DFT results

Compound; Symmetry; Functional; Remark; Calculated band gap E_g [eV]; lab value
hafnium(IV) nitride; R-3m; DFT (r2SCAN); -; 1.74; "Hf3N4 (cubic Th3P4 type, I-43d): band gap = 1.8 eV (nearly direct; spectroscopy combined with theory, soft X-ray spectroscopy)"
full-Heusler Fe2TiGe; -; TASK; -; 0.44; -
actinium indium oxide (AcInO3); Imma; hybrid DFT (HSE06); -; 3.89; -
Cs6Ta5NbBrF35; P1; DD-r2SCANH with spin-orbit coupling; -; 7.41; -
scheelite-type scandium vanadate; I4_1/a; hybrid DFT (HSE06); -; 4.12; ScVO4 (I41/amd): optical gap = 3.49 eV (77 K, lowest band of the luminescence excitation spectrum)
AlCrV2O6; R3; hybrid DFT (HSE06); -; 2.75; -
barium yttrium boride (BaYB12); P4/mmm; r2SCAN+rVV10; -; 0.00; -
RuC16S7F48; Cm; hybrid DFT (HSE06); -; 3.00; -
yttrium beryllium aluminum oxide (Y2BeAl2O7); P-42_1m; DFT (r2SCAN); -; 4.92; -
Tl4Sr8RhNb10ReO40; P4/m; DFT (r2SCAN); -; 0.33; -
Ho2GeO5; P2_1/c; hybrid DFT (HSE06); 4f levels left out; 5.61; -
magnesium zinc tin telluride (Mg9Zn10SnTe20); I-4; DFT (r2SCAN); -; 1.45; -
Pr3AsO6; Cmc21; hybrid DFT (HSE06); 4f levels left out; 4.20; -
beryllium molybdate; I-4; DD-r2SCANH with spin-orbit coupling; -; 7.89; -
SiTeS; P-1; G0W0 with spin-orbit coupling; -; 3.17; -
magnesium thallium tin arsenide (Mg2TlSn2As5); C2; DFT (r2SCAN); -; 0.35; -
yttrium tin antimonide (Y2SnSb); R-3m; DFT (r2SCAN); -; 0.00; -
In(NO3)(OH)F; C2/m; HSE06+D3; -; 5.18; -
normal spinel magnesium aluminum oxide; -; DD-RSH-CAM; -; 9.35; -
Ba23Sr6BeO30; P1; PBE0; -; 4.39; -
ordered Hg0.5Cd1.5Ta2O7; Pmna; hybrid DFT (HSE06); -; 3.15; -
KPbBiTeO6; P2; DFT (r2SCAN); -; 2.00; -
Ru-Pt compound RuPt8; P4/nmm; DFT (r2SCAN); -; 0.00; -
Li3IrPd4Cd4In4; P4/mmm; hybrid DFT (HSE06); -; 0.00; -
Gd2YMg2Si3O11N; I-4; hybrid DFT (HSE06); -; 3.55; -
GeSi64; P-43m; DFT (r2SCAN); -; 0.00; -
GdAs23Te12Se24; Cm; hybrid DFT (HSE06); -; 1.06; -
titanium niobium boride (TiNbB4); P6/mmm; DFT (r2SCAN); -; 0.00; -
RbKPbSnBr2Cl4; P21/m; G0W0 with spin-orbit coupling; -; 4.36; -
Mg2SiSe4; I-4; r2SCAN+rVV10; -; 2.78; -
KLiAgSbS4; P3_1; hybrid DFT (HSE06); -; 2.67; -
α-sodium trioxovanadate(V); -; DFT (r2SCAN); -; 3.62; band gap = 3.1 eV (powder, 295 K, diffuse reflectance)